First-principles data

| formula | space group | system | method | remark | result | measured |
|---|---|---|---|---|---|---|
| SrCaSn2O6 | Fm-3m | - | GGA-PBEsol | without LO-TO splitting | highest Γ-point phonon frequency 833 1/cm | - |
| La2Br3I3 | P-6 | - | PW91 | - | calculated direct gap E_g,dir 2.616 eV | - |
| Ga2TeSe | P-3m1 | - | PBE+D3(BJ) | - | lowest zone-center optical phonon frequency (negative if imaginary) 12.70 1/cm | - |
| TiTa7 | P2/m | - | r²SCAN | - | V/N 18.0 Å3/atom | - |
| h-ZrRuP | P-62m | - | rev-vdW-DF2 | - | calculated band-gap energy 0.00 eV | band gap 0 eV (hexagonal ZrRuSi type (ordered Fe2P), a metal, no gap) |
| AlB3N4 | Imm2 | - | TPSS | - | calculated direct gap E_g,dir 2.929 eV | - |
| fluorite-type AuGa2 | - | - | GGA-PBE | - | D(E) averaged from about 0.2 eV below to about 0.2 eV above E_F 0.312 states/eV per atom; avg. Fermi velocity v_F 11.17 10⁵ m/s | - |
| Ga3P2As | P3m1 | - | PET-OMat-S (machine-learned potential) | - | lowest zone-center optical phonon frequency (negative if imaginary) 60.87 1/cm | - |
| TaNb2VO10 | Pm | pressure: 1.5 GPa | r²SCAN | - | m_h* (harmonic average over directions) 2.204 mₑ | - |
| theta-Al2O3 | C2/m | biaxial ε_∥ = -3%, (001) plane | SevenNet-0+D3(BJ) (machine-learned potential) | - | V/N 9.1 Å3/atom | unstrained Al2O3 (C2/m): volume 9.37 Å³/atom (diffraction) |
| Cd2Hg2SeTe3 | R3m | biaxial ε_∥ = +1.5%, (0001) plane | GGA-PBE | - | calculated band-gap energy 0.00 eV | - |
| C | - | sheet, uniaxial strain ε_yy = +2%, y in-plane and ⊥ shortest lattice vector | LAK | - | E_strained − E_unstrained 10.99 meV per atom; σ_2D (uniaxial, tensile positive) 7.004 N/m | - |